Computed values

- CaAuP (space group Amm2): HISS volume 21.0 Å³ per atom [experimental value: CaAuP (P63/mmc): volume = 20.47 Å³/atom (diffraction)]
- ZrTi2Te6 (space group P-31m): r2SCAN+rVV10 volume 28.5 Å³ per atom
- MgRh5 (space group P-62m): GGA-PBEsol volume 13.9 Å³ per atom
- V5RuGe2 (space group P-4m2): HSE06 volume 13.0 Å³ per atom
- ScHfRu2 (space group Immm): r²SCAN volume 16.5 Å³ per atom
- Mg3HgS2SeTe (space group Cm): HISS volume 26.6 Å³ per atom
- cubic perovskite SrFeO3 (space group Pm-3m): GGA-PBEsol volume 10.9 Å³ per atom
- zinc-blende CdO, external pressure of 3 GPa: optB88-vdW volume 16.5 Å³ per atom [experimental value: CdO (Fm-3m) at ambient pressure: volume = 12.94 Å³/atom (diffraction)]